Computed values

HfO4Ti in P-421m by DFT-PBE (remark: without LO-TO splitting) => highest-frequency Γ mode without LO–TO splitting 777 cm^-1
MoSe4W, atomically thin sheet, both in-plane lattice constants changed by +2% by PW91 => orientationally averaged effective hole mass (harmonic average) 0.511 m₀
BaF2I2Pb in R-3m by DFT-PBE => electron effective mass m* 0.75 m₀
low cristobalite (O2Si), (001) biaxial strain, ε = +1.5% by HSE03 => calculated lowest direct bandgap 7.016 eV; vs measured: unstrained O2Si (P42/mnm): optical gap 8.75 eV (single crystal, 290 K, optical absorption threshold)